{"formula": "monoclinic ordered SnS1.25Se0.75", "sg": "No. 8", "xc": "LDA", "remark": "doubtful: it includes the strain energy of another functional's geometry", "heat of formation [eV/atom]": -0.47}
{"formula": "β-MoSi2", "xc": "PBE", "heat of formation [eV/atom]": -0.46, "lab value": "MoSi2 (I4/mmm): formation enthalpy -132 kJ/mol, or -0.455 eV/atom (298 K, Knudsen effusion)"}
{"formula": "tetragonal Se1 Sn3 Te2", "sg": "No. 139", "xc": "PET-OMAD-S (machine-learned potential)", "heat of formation [eV/atom]": -0.33}
{"formula": "tetragonal Cd1 S2 Sn1", "sg": "No. 99", "xc": "rev-vdW-DF2", "heat of formation [eV/atom]": -0.37}
{"formula": "CaGa2", "sg": "I41/amd", "xc": "LDA", "heat of formation [eV/atom]": -0.54, "lab value": "CaGa2 (P63/mmc): formation enthalpy -0.402 eV per atom (give or take 0.05, at 298 K, by liquid-gallium solution calorimetry)"}
{"formula": "monoclinic Cu1 Li1 Na6 S4", "sg": "No. 12", "xc": "PBEsol", "heat of formation [eV/atom]": -0.96}
{"formula": "rhombohedral Li2 Nb2 O3 Te3", "sg": "No. 146", "xc": "PBEsol", "heat of formation [eV/atom]": -1.27}
{"formula": "tetragonal Al2 La1 O6 Ti1", "sg": "No. 123", "xc": "PBEsol", "remark": "doubtful: it includes the strain energy of another functional's geometry", "heat of formation [eV/atom]": -2.85}
{"formula": "CdSnO2", "sg": "P4/mmm", "xc": "revTPSS", "remark": "doubtful: it includes the strain energy of another functional's geometry", "heat of formation [eV/atom]": -0.96}
{"formula": "trigonal Hf1 O5 Pb2 Zn1", "sg": "No. 156", "xc": "rev-vdW-DF2", "heat of formation [eV/atom]": -1.85}
{"formula": "rhombohedral N2 Nb1 Ti1", "sg": "No. 160", "xc": "PBEsol", "heat of formation [eV/atom]": -1.24}
{"formula": "LiAc4HgGe2", "sg": "R-3m", "xc": "PBEsol", "heat of formation [eV/atom]": -0.45}
{"formula": "orthorhombic Mn2 N1 Ni2", "sg": "No. 65", "xc": "PBEsol", "heat of formation [eV/atom]": -0.20}
{"formula": "hexagonal C1 Ge1", "sg": "No. 194", "xc": "PBE+D3(BJ)", "heat of formation [eV/atom]": 0.85}
{"formula": "monoclinic Ag1 Al1", "sg": "No. 12", "xc": "PET-OMat-S (machine-learned potential)", "heat of formation [eV/atom]": -0.02}
{"formula": "hexagonal Cl1 Ga2 Sb1", "sg": "No. 187", "xc": "rev-vdW-DF2", "heat of formation [eV/atom]": -0.26}